According to DFT-r2SCAN, orthorhombic Ba2CuO4 [Fmmm] has a volume per atom of 14.9 Å³/atom.

At the DFT-r2SCAN level, alpha-zirconium monosilicide shows a volume per atom of 17.7 Å³/atom. Experimentally, it has a volume of 17.41 Å³/atom (diffraction).

According to DFT-r2SCAN, monoclinic Y2Pt6Al [C2/m] has a volume per atom of 18.0 Å³/atom.

At the DFT-PBEsol level, monoclinic Co2Cu3Al2 [C2/m] shows a volume per atom of 11.6 Å³/atom.

According to PET-OMat-S (machine-learned potential), Ca2Zn11CuGe4 [I4/mmm] has a volume per atom of 17.3 Å³/atom.

At the DFT-r2SCAN level, tetragonal YSc2Pd3 [P4/mmm] shows a volume per atom of 19.0 Å³/atom.

According to DFT-PBEsol, hexagonal Ta2Mn3Si [P63/mmc] has a volume per atom of 12.9 Å³/atom.

At the r2SCAN+D3(BJ) level, monoclinic Nb3ReSe8 [Cm] shows a volume per atom of 21.5 Å³/atom.

According to PET-MAD-S 1.6 (machine-learned potential), monoclinic Mo3PtSe2S2Te4 [Cm] has a volume per atom of 22.8 Å³/atom.

According to DFT-PBEsol, Cs2SnBr2I2 [I4/mmm] has a volume per atom of 44.7 Å³/atom.

At the DFT-r2SCAN level, orthorhombic ZrTi2MoZn2 [Cmmm] shows a volume per atom of 16.6 Å³/atom.

At the DFT-HSE06 level, TlIn4I5 [Immm] shows a volume per atom of 43.8 Å³/atom.

At the DFT-PBEsol level, triclinic K2In2IBr5 [P1] shows a volume per atom of 36.4 Å³/atom.

According to SevenNet-0 (machine-learned potential), cubic Ti4Ni3Ag5Al4 [P-43m] has a volume per atom of 15.4 Å³/atom.

At the DFT-PBEsol level, cubic CsRbLiCdF6 [F-43m] shows a volume per atom of 15.5 Å³/atom.

According to DFT-r2SCAN, Zn3BeS2Te2 [Pm] has a volume per atom of 22.5 Å³/atom.

At the DFT-PBEsol level, monoclinic CuAgZn4Al2Se8 [Cm] shows a volume per atom of 22.7 Å³/atom.

At the r2SCAN+SOC level, monoclinic Sc3Au2Zn4 [C2/m] shows a volume per atom of 17.5 Å³/atom.

At the DFT-r2SCAN level, rhombohedral CsRb3Sc4S8 [R3m] shows a volume per atom of 24.9 Å³/atom.

At the PET-OMat-S (machine-learned potential) level, rhombohedral Mg2HgZn2Se5 [R3m] shows a volume per atom of 26.3 Å³/atom.

At the SG4 level, Cs2RbTcO4 [I-42m] shows a volume per atom of 23.5 Å³/atom.

At the PET-OMat-S (machine-learned potential) level, rhombohedral Fe6Co [R-3m] shows a volume per atom of 11.5 Å³/atom.

At the DFT-PBEsol level, NbW4Mo5 [P4/mmm] shows a volume per atom of 15.7 Å³/atom.

At the GFN1-xTB (tight binding) level, orthorhombic InAl3P4 [Pmm2] shows a volume per atom of 22.7 Å³/atom.